Calculated properties

BaSr2Bi2 in P-3m1, #164 was studied in PBEsol+D3 (remark: doubtful: it relaxed to a cell whose proportions differ from the given one's by over 8%), where its calculated band gap equals 0.8 eV.
Measurements on LiO (P63/mmc) find an optical gap of 3.0 eV (powder, 295 K, UV/Vis diffuse reflectance). LiO in P-6m2 was studied in DFT-r2SCAN, where its calculated band gap equals 2.3 eV.
RbTlSb2S4 in C2, #5 was studied in SG4 (remark: without LO-TO splitting), where its top optical phonon equals 330 cm-1.
Within rVV10, SnTi2S6 in C2/m is found to have a shear modulus (Hill average) of 16.94 GPa, a Young's modulus (Hill average) of 44.17 GPa and a Poisson's ratio (Hill average) of 0.304.
Cd3Zn3SeTe5 in P3m1, #156 (uniaxial strain ∥ [0001]: +3%, transverse dimensions constant) was studied in Stillinger-Weber (force field), where its energy relative to the unstrained cell equals 7.089 meV/atom and its uniaxial stress, positive in tension equals 2.506 GPa.
Ni3In in Pm-3m, #221 (-1.2% [001] uniaxial strain) was studied in MACE-MPA-0 (machine-learned potential) (remark: without LO-TO splitting), where its top optical phonon equals 234 cm-1.
MgIn2Te4 in P-42m, #111 was studied in MS2, where its hole mass (harmonic mean over directions) equals 0.353 m_e.
Mg3ZnSe4 in P-43m, #215 was studied in GLLB-SC, where its mean electron mass equals 0.22 m_e.